DFT results

Crystal	Symmetry	Case	Theory	Remark	Result	lab value
orthorhombic YIn<sub>2</sub>Sc<sub>3</sub>Pd<sub>6</sub>	Immm, no. 71	-	r2SCAN+D3(BJ)-ATM	-	mean density of states in a window of roughly ±0.4 eV centred on E<sub>F</sub> 0.526 states/eV per atom	-
rhombohedral RbEuSe<sub>2</sub>	R-3m, no. 166	-	DFT-PBEsol	-	a 4.293 Å; c 23.46 Å; ρ 5.260 g/cm3; average nearest-neighbor distance 3.049 Å; average distance from Se to its 3 nearest neighbors 2.924 Å	-
(110)-oriented tetragonal Co<sub>4</sub>PtAl<sub>5</sub> surface	P4/mmm, no. 123	4.0 Å slab	DFT-PBEsol	-	mean density of states in a window of roughly ±0.2 eV centred on E<sub>F</sub> 1.130 states/eV per atom; spin polarisation near the Fermi level -38.73 %; maximum local spin moment 1.079 Bohr magnetons	-
DyPtSb	F-43m	-	DFT-r2SCAN	-	net magnetic moment μ 1.64 μ_B/atom	-
Rb3CrH6	Fm-3m	Cs substituting for Rb (12-fold site), 1 in 12	AM05	-	calculated largest gap near E<sub>F</sub> 1.845 eV; calculated gap between the highest occupied and lowest unoccupied levels 1.845 eV	-
Ga2AlN2P	P3m1	Sn substituting for Ga (next to 4 N), 1 in 8	DFT-PBEsol	-	a 3.404 Å; c 8.499 Å; average distance from the dopant site to its 4 nearest neighbors 2.155 Å; per-atom volume change ΔV/V<sub>0</sub> 3.413 %	-
tetragonal Mn<sub>2</sub>IrCo<sub>2</sub>PtAl<sub>2</sub>	P-4m2, no. 115	ruthenium on the iridium site, 1 out of 4	PBEsol+DMFT	-	long-time d-shell moment in the paramagnet (maximum over sites) 3.575 Bohr magnetons; max. instantaneous d moment 3.733 Bohr magnetons	-
tetragonal ordered PuSb<sub>0.5</sub>P<sub>0.5</sub>	P4/mmm, no. 123	-	MGGAC	-	mean density of states in a window of roughly ±0.4 eV centred on E<sub>F</sub> 1.583 states/eV per atom; spin polarisation near the Fermi level 96.55 %; maximum local spin moment 4.993 Bohr magnetons	-
orthorhombic YAgSeTe	Cmm2, no. 35	neutral antisite silver on the yttrium sublattice (next to 4 Se and 2 Te), 32-atom cell, μ<sub>i</sub> = μ<sub>i</sub>(pure element)	PET-MAD-S 1.6 (machine-learned potential)	-	formation enthalpy 5.23 eV	-
orthorhombic Sc<sub>3</sub>PtC	Imma, no. 74	neutral scandium-site vacancy (15-fold site), 30-atom cell, μ<sub>i</sub> = μ<sub>i</sub>(pure element)	r2SCAN+D3(BJ)	-	formation enthalpy 3.64 eV	-
cubic PrNi<sub>4</sub>Cd	F-43m, no. 216	-	TM	-	mean density of states in a window of roughly ±0.4 eV centred on E<sub>F</sub> 1.227 states/eV per atom; spin polarisation near the Fermi level 59.49 %; maximum local spin moment 1.787 Bohr magnetons	-
trigonal ordered W<sub>0.5</sub>Mo<sub>0.5</sub>Ru<sub>3</sub>	P-3m1, no. 164	neutral antisite molybdenum on the ruthenium sublattice (next to 3 Mo, 8 Ru and 1 W), 48-atom host supercell	DFT-r2SCAN	-	average outward displacement of the defect's nearest neighbors 0.022 Å; maximum atomic displacement in the host lattice 0.110 Å	-
hexagonal Sc<sub>5</sub>Sn<sub>3</sub>	P6<sub>3</sub>/mcm, no. 193	-	DFT (LDA)	-	mean density of states in a window of roughly ±0.4 eV centred on E<sub>F</sub> 0.789 states/eV per atom	-
cubic ScCoCuSn	F-43m, no. 216	-	DFT-r2SCAN	-	a 6.252 Å	-
(100)-oriented orthorhombic Pt<sub>2</sub>PdB surface	Cmcm, no. 63	6.7 Å slab	MACE-MPA-0 (machine-learned potential)	-	surface energy per unit area 1.53 J/m2	-
Ba2SrAlO	P4/mmm	-	DFT-HSE06	-	polycrystalline transverse sound velocity 2.247 km s⁻¹; θ<sub>D</sub> from elastic constants 235.7 K	-
(11-20)-oriented rhombohedral ordered In<sub>0.2</sub>Ga<sub>0.8</sub>P surface	R3m, no. 160	7.8 Å slab	DFT (LDA)	-	VBM depth below vacuum 5.49 eV	-
monoclinic W<sub>2</sub>TiVO<sub>8</sub>	P2/m, no. 10	neutral oxygen-site vacancy (next to 2 Ti and 1 W), 24-atom host supercell	DFT-HSE06	not the ground state	mean density of states in a window of roughly ±0.4 eV centred on E<sub>F</sub> 0.112 states/eV per atom; spin polarisation near the Fermi level 62.36 %; net spin magnetic moment per cell 8 Bohr magnetons; maximum local spin moment 1.899 Bohr magnetons	-
tetragonal La<sub>7</sub>Bi<sub>3</sub>N<sub>2</sub>	I4/mmm, no. 139	neutral bismuth-site vacancy (12-fold site), 24-atom host supercell	DFT-HSE06	-	mean density of states in a window of roughly ±0.4 eV centred on E<sub>F</sub> 0.700 states/eV per atom	-
cubic La<sub>2</sub>IrPd	Fm-3m, no. 225	-	DFT-PBEsol	-	mean density of states in a window of roughly ±0.2 eV centred on E<sub>F</sub> 0.634 states/eV per atom; mean magnitude of the group velocity on the Fermi surface 5.401 10⁵ m/s	-
orthorhombic NbMoSe<sub>3</sub>Te	Pmn2<sub>1</sub>, no. 31	-	DFT (LDA)	doubtful: it includes the strain energy of another functional's geometry	formation enthalpy -0.66 eV per atom	-
AgAuCuSn	P21/m	-	BLYP	doubtful: it includes the strain energy of another functional's geometry	formation enthalpy 0.11 eV per atom	-
hexagonal La<sub>5</sub>Si<sub>3</sub>O	P6<sub>3</sub>/mcm, no. 193	chlorine on the oxygen site, 1 out of 4	DFT-r2SCAN	doubtful	ΔE<sub>sub</sub> 2.28 eV	-
cubic Ag	Im-3m, no. 229	-	DFT-PBEsol	-	atomic volume 16.8 Å^3/atom	Ag (Fm-3m): volume = 17.06 Å³/atom (diffraction)
triclinic CrW2TeO12	P1	-	r2SCAN+rVV10	-	calculated largest gap near E<sub>F</sub> 2.038 eV; calculated gap between the highest occupied and lowest unoccupied levels 2.038 eV	-
(010)-oriented monoclinic InAl<sub>2</sub>N<sub>3</sub> surface	Cc, no. 9	14.6 Å slab	DFT-r2SCAN	-	VBM depth below vacuum 5.33 eV	-
monoclinic Hg<sub>3</sub>Zn<sub>4</sub>Te<sub>7</sub>	Cm, no. 8	gallium on the zinc site (site 3 of 4), x_Ga = 8.33%	DFT-r2SCAN	-	a 19.61 Å; b-axis lattice constant 4.446 Å; c 10.95 Å; average distance from the dopant site to its 4 nearest neighbors 2.709 Å; per-atom volume change ΔV/V<sub>0</sub> 0.932 %	-
Mg3Cd2Zn3Se8	Pm	Sb substituting for Se (site 7 of 8), 1 in 16	DFT-PBEsol	doubtful: the moment doesn't fit the electron count, so bands are partly filled on this k-mesh	net spin magnetic moment per cell 0.774 Bohr magnetons; maximum local spin moment 0.253 Bohr magnetons	-
Pt<sub>4</sub>Ni<sub>4</sub>Ga	-	(100) surface slab, about 8 Å thick, orientation given in the ordered crystal's axes, with gold in place of the outermost nickel	MS1	-	mean density of states in a window of roughly ±0.2 eV centred on E<sub>F</sub> 0.782 states/eV per atom	-
(001)-oriented orthorhombic SnS surface	P2<sub>1</sub>2<sub>1</sub>2<sub>1</sub>, no. 19	19.4 Å slab	DFT-r2SCAN	doubtful: the cells may differ in a second way, such as a distortion that only some of them made, so their differences needn't come from the stated change	VBM depth below vacuum 4.44 eV	SnS (Pnma): ionisation energy = 4.71 eV (single crystal, 300 K, XPS)
(11-20)-oriented rhombohedral Li<sub>4</sub>SrAs<sub>2</sub> surface	R-3m, no. 166	4.4 Å slab	PET-OMAD-S+D3(BJ) (machine-learned potential)	-	surface energy per unit area 1.05 J/m2	-
Nb2V3Al	R-3m	W substituting for V, 1 in 12	DFT-r2SCAN	-	ΔE<sub>sub</sub> 0.01 eV	-